Calculated properties

triclinic Au2SiS3 in P-1, triclinic, (101) facet
functional: r2SCAN+rVV10
γ_surf: 0.2 J/m2

tetragonal TiVO3(PO4) in P4/n, tetragonal
functional: hybrid DFT (HSE06)
formation energy from the elements: -2.6 eV atom⁻¹

hexagonal KAu5 in P6/mmm, hexagonal
functional: DFT (r2SCAN)
bulk elastic modulus: 92 GPa

trigonal Y7Sc4SbN12 in P3m1, trigonal
functional: r2SCANh
V/N: 14 Å^3/atom

orthorhombic HgZn2Te3 in Imm2, orthorhombic, (010) facet
functional: r2SCAN+rVV10
γ_surf: 0.4 J/m2

LaRhO3 in Pnma, (121) surface
functional: DFT (r2SCAN)
γ_surf: 1.5 J/m2

monoclinic GeAs in C2/m, monoclinic
functional: r2SCANh
V/N: 26 Å^3/atom

tetragonal CaBe8N6 in I4/mmm, tetragonal
functional: DFT (r2SCAN)
magnetic moment per atom: 0.0 μB/atom

orthorhombic SrSc2W4Sb in Cmcm, orthorhombic
functional: DFT (r2SCAN)
area-weighted mean surface energy from the Wulff construction: 0.81 J/m2
proportion of the equilibrium particle surface occupied by the dominant facet type: 68 %
flatness of the Wulff construction: 4.34
elongation of the Wulff polyhedron: 1.01
sphericity of the Wulff shape: 0.66
E_f of a 5 nm nanoparticle: -0.097 eV atom⁻¹

tetragonal InPS4 in I-4, tetragonal
functional: DFT (r2SCAN)
V/N: 25 Å^3/atom
measured: volume 23.87 Å³/atom (diffraction)

KNaS4 in I-42d
functional: r2SCAN+rVV10
V/N: 25 Å^3/atom

orthorhombic KNaCdTe2 in Pnma, orthorhombic
functional: r2SCAN+rVV10
density: 4.38 g/cm³
formation energy with respect to competing phases: -30 meV per atom
crystal binding energy relative to isolated atoms: 2.67 eV atom⁻¹

InAlBr6 in R3
functional: r2SCAN+rVV10
V/N: 29 Å^3/atom

orthorhombic K2TiCl4 in Pbam, orthorhombic
functional: r2SCAN+U
shear modulus: 11 GPa
elastic modulus (E): 28 GPa

tetragonal Na2CuAl4Si2 in I4/mmm, tetragonal
functional: DFT (r2SCAN)
shear modulus: 35 GPa
elastic modulus (E): 86 GPa

monoclinic ordered PtSn0.25Si0.75 in P2_1, monoclinic
functional: DFT (r2SCAN)
density: 12.23 g/cm³
formation energy with respect to competing phases: 53 meV per atom
crystal binding energy relative to isolated atoms: 5.61 eV atom⁻¹
N(E_F): 0.25 per eV per atom

triclinic Hf4Zr3SbO16 in P1, triclinic
functional: DFT (r2SCAN)
density: 8.23 g/cm³
formation energy with respect to competing phases: 58 meV per atom
crystal binding energy relative to isolated atoms: 7.21 eV atom⁻¹

cubic KWO3 in Pn-3, cubic, neutral point defect V_O, at the O-rich extreme
functional: DFT (r2SCAN)
defect formation enthalpy ΔH_f: 5.5 eV

Ni2RhSb2Te2 in P-3m1, (0001) surface, slab: large
functional: learned potential, on a structure that it relaxed and DFT didn't
C adsorption energy from a machine-learned potential (geometry optimized with that potential, not DFT): 5.13 eV
E_ads of CH3 (MLIP energy and geometry, no DFT relaxation): 1.21 eV
E_ads(C) − E_ads(CH3) (ML potential energies and geometry, not DFT-relaxed): 3.93 eV

cubic Mg2GeTe4 in Fd-3m, cubic, (110) facet
functional: r2SCAN+rVV10
γ_surf: 0.4 J/m2

rhombohedral KBaBiWO6 in R3, rhombohedral
functional: DFT (r2SCAN)
calculated band gap: 2.5 eV

tetragonal TiPdPtAl7 in I4mm, tetragonal
functional: DFT (r2SCAN)
density: 5.42 g/cm³
formation energy with respect to competing phases: 11 meV per atom
crystal binding energy relative to isolated atoms: 4.62 eV atom⁻¹
N(E_F): 0.32 per eV per atom

trigonal Rb2Tl2Hf5O12 in P-3, trigonal
functional: r2SCAN+rVV10
calculated E_g^dir: 3.89 eV

tetragonal BiZnO2F in P4mm, tetragonal
functional: hybrid DFT (HSE06)
calculated E_g^dir: 3.85 eV

Hf3NiPt2 in Cmcm, (110) surface, no spin
functional: DFT (r2SCAN)
γ_surf: 2.1 J/m2

monoclinic Nb2O5 in C2, monoclinic
functional: hybrid DFT (HSE06)
calculated E_g^dir: 3.58 eV
calculated E_g (with SOC): 3.22 eV
density: 4.50 g/cm³
formation energy with respect to competing phases: -77 meV per atom
measured: Nb2O5 (orthorhombic T-phase, Pbam): band gap 3.42 eV (powder, UV-vis spectroscopy); Nb2O5 (phase not stated): band gap 3.4 eV (n-type), density 4.47 g/cm³ (theoretical (fully dense))

tetragonal Ac2CuO4 in P4/nmm, tetragonal
functional: DFT (r2SCAN)
max. atomic moment: 0.50 μB
magnetic polarization J: 0.00 T

BeZr4Ta2Br12 in P-1
functional: hybrid DFT (HSE06)
calculated band gap: 1.0 eV

La5CoS4 in I4/m
functional: DFT (r2SCAN)
shear modulus: 38 GPa
elastic modulus (E): 95 GPa

orthorhombic Cr2Mn2SiB4 in Immm, orthorhombic
functional: DFT (r2SCAN)
V/N: 9 Å^3/atom

triclinic Ni11V8O32 in P-1, triclinic
functional: r2SCAN+U
remark: the magnetic order is undecided
max. atomic moment: 1.65 μB
magnetic polarization J: 0.42 T
Fermi-level spin polarization magnitude: 100 %
E(lowest non-FM order) − E(FM): 3 meV per magnetic atom

monoclinic Sr2IrTaO6 in P2_1/c, monoclinic, neutral point defect V_O
functional: DFT (r2SCAN)
M_tot(with vacancy) − M_tot(pristine): 0.00 μB